Computed values

At the TM level, Cs₂Ca₂H₂Cl₃F (space group Cmcm, #63) (remark: doubtful: it includes the strain energy of another functional's geometry) shows an enthalpy of formation of -1.95 eV atom⁻¹.
At the DFT-LDA level, NiRu (space group Pm-3m) (on the lattice of NiCu) shows an average DOS within approximately ±0.2 eV of the Fermi level of 0.916 states/eV per atom, a Fermi velocity averaged over the Fermi surface of 4.949 10⁵ m/s and a largest local spin magnetic moment μ_spin of 0.000 μB.
At the HSE06 hybrid DFT level, monoclinic Cu₂SiS₃ (biaxially strained by +3% in the (001) plane) shows a conduction-band effective mass of 0.25 m₀.
According to HSE06 hybrid DFT, Cu3AsS4 (space group Pmn21) has a calculated direct band gap of 0.844 eV. Experiment gives it a smallest direct gap of 1.44 eV (optical and photocurrent spectra).
At the PBEsol+DMFT level, CrTi₃C₂N₂ (space group P3m1, #156) shows a calculated E_gap of 0.00 eV.
According to HSE06 hybrid DFT, silver tetrathioarsenate (space group Pmn2₁, #31) has a calculated direct band gap of 1.716 eV and a harmonic average of the effective mass of holes over crystal directions of 0.672 m₀.
According to MACE-MPA-0 (machine-learned potential), tetragonal lutetium digermanate has a lowest Γ-point phonon frequency excluding acoustic modes (imaginary reported as negative) of 57.77 cm^-1.
At the r2SCAN meta-GGA level, Li₄MnVAs₃O₁₂ (space group P1, #1) shows a net magnetization of 0.33 Bohr magnetons per atom.
At the GGA-PBEsol level, barium ozonide (space group C2/c, #15) shows an average volume per atom of 14.9 A^3/atom.
At the DFT-LDA level, CaAgAsS₄ (space group C2, #5) shows a conduction-band effective mass of 1.31 m₀.
At the PET-OMAD-S (machine-learned potential) level, Hg2GeSiAs4 (space group Aem2) shows a G_H of 23.54 GPa, a Hill Young's modulus E_H of 62.48 GPa, a highest Gamma-point phonon wavenumber of the calculated cell of 388.2 cm^-1, an energy relative to the I4̄ ordering of 35.60 meV/atom, a ν_VRH of 0.327 and a polycrystalline P-wave velocity of 3.687 km s⁻¹.
At the GGA-PBEsol level, NaAg3HfS4 (space group P-43m) shows an average volume per atom of 24.2 A^3/atom.
According to SCAN, monoclinic barium bismuth oxide (space group C2/m, #12) ([001] axis strained by +4.5%, remaining dimensions unchanged) has a calculated E_gap of 0.19 eV.
At the HSE06 hybrid DFT level, Cs₂SnPbSe₆ (space group P1, #1) (biaxially strained by -1% in the (001) plane) (remark: doubtful: it relaxed to a cell whose proportions differ from the given one's by over 8%) shows a conduction-band effective mass of 0.76 m₀.
At the r2SCAN+rVV10 level, Pb₄MnSe₂Te₃ (space group I4mm, #107) (remark: not the ground state) shows an average volume per atom of 30.4 A^3/atom.
According to r2SCAN meta-GGA, stannite Cu₂CdSiTe₄ (remark: doubtful) has a conduction-band effective mass of 0.09 m₀.
At the HSE06 hybrid DFT level, RbTlZn₂Bi₂ (space group P3̄m1, #164) (remark: doubtful: it includes the strain energy of another functional's geometry) shows an enthalpy of formation of -0.15 eV atom⁻¹.
According to GGA-PBEsol, Hf₂IrPtCu₂Al₂ (space group Pmmm, #47) has an average DOS within approximately ±0.4 eV of the Fermi level of 0.399 states/eV per atom and an energy relative to the P4̄m2 ordering of 100.1 meV/atom.
According to r2SCAN meta-GGA, Mg₄PdPt₂ (space group R3̄m, #166) has a density ρ of 8.065 g/cm3, an average nearest-neighbor distance ⟨d_NN⟩ of 2.676 Å, a unit-cell edge length a of 4.452 Å, a cell parameter along the c axis of 21.37 Å and an average Pt-site bond length (11 nearest neighbors) of 2.813 Å.
At the GGA-PBEsol level, ScGaAlN3 (space group P3m1) (+3.6% shear strain between [0001] and [11-20]) shows a total (electronic + ionic) dielectric constant of 42.5.
At the DD-r2SCANH level, CH₃N₃O₂S (space group P1̄, #2) shows a calculated direct band gap of 8.301 eV.
According to SOGGA, As₂S₂Se (space group R3̄m, #166) has a conduction-band effective mass of 0.17 m₀.
According to r2SCAN meta-GGA, UFeAl (space group P6̄2m, #189) (remark: doubtful) has an average DOS within approximately ±0.2 eV of the Fermi level of 1.243 states/eV per atom, a spin polarisation near the Fermi level of 47.55 % and a largest local spin magnetic moment μ_spin of 2.299 μB.
At the CHGNet 0.3.0 (machine-learned potential) level, Ruddlesden–Popper Sr₃V₂O₇ (+2.4% uniaxial strain parallel to [100]) shows a strain energy of 2.026 meV/atom and a tension-positive uniaxial stress of 2.005 GPa.